{"compound": "Sr6LaMn(BO3)6", "space_group": "P-1", "method": "r2SCAN+U", "mean atomic volume [Å3/atom]": 13}
{"compound": "orthorhombic Ca3Sn2O7", "space_group": "#36", "method": "r2SCANh", "mean atomic volume [Å3/atom]": 13}
{"compound": "monoclinic Li4CoMn3(PO4)4", "space_group": "#6", "method": "r2SCAN+U", "mean atomic volume [Å3/atom]": 11}
{"compound": "rhombohedral BaRhCu2", "space_group": "#160", "method": "DFT-r2SCAN", "mean atomic volume [Å3/atom]": 22}
{"compound": "rhombohedral Fe8Al3", "space_group": "#166", "method": "DFT-r2SCAN", "mean atomic volume [Å3/atom]": 12}
{"compound": "rhombohedral La2PSe", "space_group": "#166", "method": "DFT-r2SCAN", "mean atomic volume [Å3/atom]": 28}
{"compound": "orthorhombic Y4Au3Ge", "space_group": "#25", "method": "DFT-r2SCAN", "mean atomic volume [Å3/atom]": 24}
{"compound": "orthorhombic Sr2Ga", "space_group": "#62", "method": "DFT-PBEsol", "mean atomic volume [Å3/atom]": 34}
{"compound": "monoclinic Al2V2O7", "space_group": "#15", "method": "r2SCAN+U", "mean atomic volume [Å3/atom]": 11}
{"compound": "fcc calcium metal", "observed": "volume 43.63 Å³/atom (299 K, diffraction)", "method": "DFT-r2SCAN", "mean atomic volume [Å3/atom]": 43}
{"compound": "PbSc2S4", "space_group": "Pnma", "observed": "volume 21.40 Å³/atom (diffraction)", "method": "DFT-HSE06", "mean atomic volume [Å3/atom]": 22}
{"compound": "tetragonal Y5Ni2Bi", "space_group": "#140", "method": "DFT-r2SCAN", "mean atomic volume [Å3/atom]": 25}
{"compound": "monoclinic Mg2Ni3O8", "space_group": "#12", "method": "r2SCAN+U", "mean atomic volume [Å3/atom]": 10}
{"compound": "spinel cadmium dichromium tetraoxide", "observed": "volume 11.34 Å³/atom (diffraction)", "method": "DFT-r2SCAN", "mean atomic volume [Å3/atom]": 11}
{"compound": "tetragonal KGdS4", "space_group": "#125", "method": "DFT-r2SCAN", "mean atomic volume [Å3/atom]": 24}
{"compound": "orthorhombic Ca2Ni2In", "space_group": "#65", "method": "DFT-r2SCAN", "mean atomic volume [Å3/atom]": 21}